Simulation summary

* WMoCo3Ru3 (space group P-6m2), at 10 GPa: DFT (PBE) unit-cell edge length a 5.286 angstrom, c 4.174 angstrom, density ρ 12.49 g/cm³, mean nearest-neighbour (NN) spacing 2.572 angstrom, shortest Mo–neighbor distance in the first coordination shell 2.575 angstrom, largest Mo–ligand distance in the first coordination shell 2.644 angstrom
* GePdPtSi (space group Pmn21), in the PtNiGeSi lattice: revPBE electronic DOS in a window of about ±0.2 eV centered on the Fermi energy 0.208 states/eV per atom
* ordered AgInSe0.5Te1.5 (space group Amm2): DFT (PBEsol) ΔE relative to the C2 configuration 55.38 meV atom⁻¹
* ScPb2BiO6 (space group Pmm2): MACE-MPA-0+D3(BJ) (machine-learned potential) softest optical mode frequency at q = 0 (negative if unstable) -71.50 cm^-1
* L12 Ni3Fe (space group Pm-3m): DFT (PBE) electronic DOS in a window of about ±0.2 eV centered on the Fermi energy 0.698 states/eV per atom, spin polarization near the Fermi level -58.16 %, largest local spin magnetic moment μ_spin 2.824 μB [measured: ordered moment = 3 μB (for Fe, ordered alloy, approximate value, neutron scattering)]
* ordered Na0.5Li0.5C (space group Imm2): DFT (PBE) (remark: without LO-TO splitting) ω_max(Γ) 1874 cm^-1
* gamma-N4Si3: PBE+D3 volume per atom 8.4 Å³ per atom [measured: N4Si3 (P63/m): volume = 10.39 Å³/atom (150 K, diffraction)]
* Nb2O8TaV (space group P2/m), under biaxial strain of -1% in the (100) plane: DFT (PBE) (remark: doubtful) electronic DOS in a window of about ±0.4 eV centered on the Fermi energy 0.447 states/eV per atom, spin polarization near the Fermi level 34.10 %
* FeCo3B4 (space group Pm), +1.5% uniaxial strain along [001]: DFT (PBE) unit-cell edge length a 3.926 angstrom, cell length b 3.018 angstrom, c 5.291 angstrom, density ρ 7.308 g/cm³, mean nearest-neighbour (NN) spacing 1.959 angstrom, shortest B–neighbor distance in the first coordination shell 1.819 angstrom
* ordered Sn0.5Ge0.25Si0.25O2 (space group C2): RPBE theoretical smallest valence-to-conduction band gap at the same k-point 2.413 eV
* Ga2S3 (space group Imm2), under an applied pressure of 2 GPa: DFT-LDA (remark: without LO-TO splitting) ω_max(Γ) 405 cm^-1 [measured: Ga2S3 (Cc) at ambient pressure: highest zone-centre phonon = 411 cm⁻¹ (powder, infrared spectroscopy)]
* CdO2Pb (space group P4/nmm): WC (remark: doubtful) orientationally averaged effective hole mass (harmonic average) 0.953 mₑ
* Ba2MoO6Pb (space group P4/mmm): DFT (PBE) volume per atom 15.7 Å³ per atom
* CaCuO2 (space group P4/mmm): DFT (PBE) electronic DOS in a window of about ±0.2 eV centered on the Fermi energy 0.173 states/eV per atom, Fermi-surface average of v_F 6.748 10⁵ m/s
* B6N5Sb (space group Cm): PBE+D3 electronic DOS in a window of about ±0.4 eV centered on the Fermi energy 0.074 states/eV per atom
* N2TaV (space group Imm2): MACE-MPA-0 (machine-learned potential) formation energy -0.98 eV per atom
* AuInSe2 (space group P3m1): MACE-MPA-0 (machine-learned potential) softest optical mode frequency at q = 0 (negative if unstable) 23.73 cm^-1
* R8 Si (space group R-3): WC volume per atom 17.9 Å³ per atom [measured: Si (Fd-3m): volume = 20.02 Å³/atom (298 K, diffraction)]
* GaAl3B2As6 (space group Cm), -1% biaxial strain in the (001) plane: revPBE orientationally averaged effective hole mass (harmonic average) 0.225 mₑ
* Cd2Sc3Ta3 (space group P-4m2), biaxially strained by +2% in the (100) plane, cell otherwise fixed: DFT (PBE) mean nearest-neighbour (NN) spacing 3.009 angstrom, shortest Ta–neighbor distance in the first coordination shell 2.950 angstrom, largest Ta–ligand distance in the first coordination shell 3.238 angstrom
* BLaRh3 (space group Pm-3m): DFT (r2SCAN) theoretical band gap E_g 0.00 eV [measured: band gap = 0 eV (a metal, no gap)]
* Pt3Cd3Pb2 (space group Pmm2), on the lattice of Pt3Cd3Sn2: DFT (PBE) (remark: doubtful) electronic DOS in a window of about ±0.2 eV centered on the Fermi energy 0.390 states/eV per atom
* CsCl-type RuSi (space group Pm-3m), +2% biaxial strain in the (001) plane: RPBE volume per atom 13.2 Å³ per atom
* Hf3N8Si3 (space group R3), uniaxially strained by +2.25% along [0001]: HSE06@PBE theoretical smallest valence-to-conduction band gap at the same k-point 4.009 eV